Computed values

RbNa<sub>2</sub>PuI<sub>6</sub> (R3); r2SCAN+U; ΔH<sub>f</sub>: -1.5 eV per atom
Zr<sub>4</sub>NiSn (P4/mcc); r2SCAN; ΔH<sub>f</sub>: -0.4 eV per atom
YNiIr<sub>2</sub>Si<sub>2</sub> (Imma); r2SCAN; ΔH<sub>f</sub>: -1.0 eV per atom
Sc<sub>2</sub>CuAl<sub>3</sub> (P6<sub>3</sub>/mmc); r2SCAN; ΔH<sub>f</sub>: -0.5 eV per atom
Ba2Al2Ge3 (C2/m); r2SCAN; ΔH<sub>f</sub>: -0.5 eV per atom
Sr<sub>2</sub>Pt<sub>5</sub>Cu<sub>5</sub> (Pmmm); r2SCAN; ΔH<sub>f</sub>: -0.5 eV per atom
Na2LaNdSe4 (P2/m); r2SCAN+rVV10; ΔH<sub>f</sub>: -2.0 eV per atom
GdY<sub>3</sub>Au<sub>4</sub> (Pm); r2SCAN; ΔH<sub>f</sub>: -0.9 eV per atom
CeAgTeSe (R-3m); r2SCAN+rVV10; ΔH<sub>f</sub>: -1.3 eV per atom
ZrCo<sub>4</sub>Al<sub>8</sub> (I4/mmm); r2SCAN; ΔH<sub>f</sub>: -0.5 eV per atom
adamite (Zn<sub>2</sub>(AsO<sub>4</sub>)(OH)); r2SCAN; ΔH<sub>f</sub>: -1.5 eV per atom; vs experimental value: formation enthalpy = -1402 kJ/mol (powder, 298.15 K, acid-solution calorimetry in 5 N HCl)
Ag<sub>2</sub>GaSn (P4/mmm); r2SCAN; ΔH<sub>f</sub>: 0.1 eV per atom
apatite-type Pb<sub>5</sub>V<sub>3</sub>O<sub>12</sub>Cl; r2SCAN; ΔH<sub>f</sub>: -2.1 eV per atom
Na<sub>2</sub>CdPtO<sub>4</sub> (P2/m); r2SCAN; ΔH<sub>f</sub>: -1.3 eV per atom
La<sub>5</sub>CeP<sub>6</sub> (C2/m); r2SCAN+rVV10; ΔH<sub>f</sub>: -1.8 eV per atom
EuAg<sub>2</sub>SnS<sub>4</sub> (I222); r2SCAN; ΔH<sub>f</sub>: -0.8 eV per atom
C<sub>12</sub>H<sub>11</sub>HgI<sub>2</sub>N<sub>3</sub>O<sub>2</sub> (P-1); r2SCAN+rVV10; ΔH<sub>f</sub>: -0.1 eV per atom
Sc<sub>2</sub>TiO<sub>5</sub> (Pnma); r2SCAN; ΔH<sub>f</sub>: -3.6 eV per atom
La<sub>3</sub>MgNi<sub>2</sub> (P4/mmm); r2SCAN; ΔH<sub>f</sub>: -0.1 eV per atom
Ag<sub>5</sub>AsO<sub>6</sub> (C2/m); r2SCAN; ΔH<sub>f</sub>: -0.5 eV per atom
Nb6MoIr (Amm2); r2SCAN; ΔH<sub>f</sub>: -0.3 eV per atom
Ce<sub>2</sub>(C<sub>3</sub>H<sub>2</sub>O<sub>6</sub>)<sub>3</sub>·6H<sub>2</sub>O (R32); r2SCAN+rVV10; ΔH<sub>f</sub>: -1.3 eV per atom
Ta<sub>2</sub>P (Pnnm); r2SCAN; ΔH<sub>f</sub>: -0.8 eV per atom
FePO4 (Pc); r2SCAN+U; ΔH<sub>f</sub>: -2.2 eV per atom; vs experimental value: FePO4 (heterosite, Pnma): formation enthalpy = -299.6 kcal/mol